Experimentally, Si (Ia-3) has a volume of 18.26 Å³/atom (diffraction).
Q: What does PET-OMAD-S (machine-learned potential) give for Si in Ia-3, No. 206?
A: The volume is 18.0 Å³ per atom.

Q: What does PET-OMat-S+D3(BJ) (machine-learned potential) give for Zn2PBr in P3m1, No. 156?
A: The volume is 23.4 Å³ per atom.

As measured, ZrNCl (R-3m) has a volume of 17.29 Å³/atom (diffraction).
Task: estimate the LDA result for beta-ZrNCl.
Answer: volume 16.5 Å³ per atom

As measured, SnO (P4/nmm) has a volume of 17.48 Å³/atom (diffraction).
Task: estimate the LDA result for tetragonal SnO.
Answer: volume 17.0 Å³ per atom

Task: estimate the MACE-MPA-0 (machine-learned potential) result for TlInHf2O6 in Amm2.
Answer: volume 20.6 Å³ per atom

Experimentally, LuN (Fm-3m) has a volume of 13.53 Å³/atom (diffraction).
Q: What does SevenNet-l3i5 (machine-learned potential) give for rock-salt LuN?
A: The volume is 13.4 Å³ per atom.

Task: estimate the PBEsol result for InGaAl6As8 in Imm2.
Answer: volume 23.5 Å³ per atom

Task: estimate the PET-OMat-S (machine-learned potential) result for CoNi3B2 in Fmm2, No. 42.
Answer: volume 8.7 Å³ per atom

Q: What does PBEsol give for MgZnO2 in R3m, No. 160?
A: The volume is 11.9 Å³ per atom.

Task: estimate the SevenNet-l3i5 (machine-learned potential) result for MgSnN2 in R3m, No. 160.
Answer: volume 14.5 Å³ per atom

Task: estimate the optB88-vdW result for HfTiN2Cl2 in P2_1/m, No. 11.
Answer: volume 18.0 Å³ per atom

Task: estimate the PBE result for Si6CGe5 in Cm, No. 8.
Answer: volume 19.7 Å³ per atom

Task: estimate the PBEsol result for Ga2Al3Sb5 in Cm (remark: doubtful: it relaxed to a cell whose proportions differ from the given one's by over 8%).
Answer: volume 28.9 Å³ per atom

Q: What does PET-OMAD-S (machine-learned potential) give for spinel GeSi2N4?
A: The volume is 8.8 Å³ per atom.

When BaMnO3 (P63/mmc) is measured, the volume is 13.54 Å³/atom (diffraction).
Task: estimate the PET-OMat-S (machine-learned potential) result for 2H-BaMnO3 in P6_3/mmc, No. 194.
Answer: volume 14.4 Å³ per atom

Q: What does MACE-MPA-0 (machine-learned potential) give for CrMnTe2 in P-3m1, No. 164 (remark: doubtful: it relaxed to a cell whose proportions differ from the given one's by over 8%)?
A: The volume is 23.5 Å³ per atom.

Q: What does rSCAN give for Zn2SeS in P-4m2, No. 115?
A: The volume is 20.9 Å³ per atom.

Task: estimate the r²SCAN result for Ru2Rh3NiAl6 in Pmmm, No. 47.
Answer: volume 13.0 Å³ per atom

Task: estimate the PBE result for K4SeS4 in P-43m, No. 215.
Answer: volume 31.5 Å³ per atom

In the lab, Ni (Fm-3m) shows a volume of 10.94 Å³/atom (diffraction).
Task: estimate the PBE result for Ni.
Answer: volume 10.9 Å³ per atom

Q: What does PET-MAD-S 1.6 (machine-learned potential) give for Sn2Si2GeC3 in Cm, No. 8?
A: The volume is 15.7 Å³ per atom.

Task: estimate the PBE+D3(BJ) result for NaSr2O6Cl in Fm-3m.
Answer: volume 11.8 Å³ per atom

Task: estimate the LDA result for NaAgSc2Te4 in P4/mmm, No. 123.
Answer: volume 24.9 Å³ per atom

Q: What does PET-MAD-S 1.6 (machine-learned potential) give for Cd2ZnTe3 in I-4m2, No. 119?
A: The volume is 32.8 Å³ per atom.

Task: estimate the PBE result for TiAlSi in Fdd2.
Answer: volume 15.4 Å³ per atom

Q: What does PET-OMat-S+D3(BJ) (machine-learned potential) give for Si2CN4 in Aea2?
A: The volume is 13.2 Å³ per atom.

Measurements on SiC (F-43m) find a volume of 10.35 Å³/atom (diffraction).
Task: estimate the MACE-MPA-0+D3(BJ) (machine-learned potential) result for 3C-SiC in F-43m.
Answer: volume 10.3 Å³ per atom

As measured, ZnAs2 (P21/c) has a volume of 23.29 Å³/atom (diffraction).
Task: estimate the PET-OMat-S (machine-learned potential) result for ZnAs2 in I4122.
Answer: volume 22.3 Å³ per atom

Q: What does PBEsol give for K2Y2SO3 in Pm?
A: The volume is 18.3 Å³ per atom.

Experiment gives AlCu (C2/m) a volume of 14.03 Å³/atom (diffraction).
Q: What does EAM (force field) give for AlCu in P-6m2, No. 187?
A: The volume is 12.8 Å³ per atom.

Q: What does PBEsol give for La2HgPbSi2 in Imm2, No. 44?
A: The volume is 25.2 Å³ per atom.

Task: estimate the PBEsol result for Ag4Mg2Ge2Te7S in P1.
Answer: volume 29.6 Å³ per atom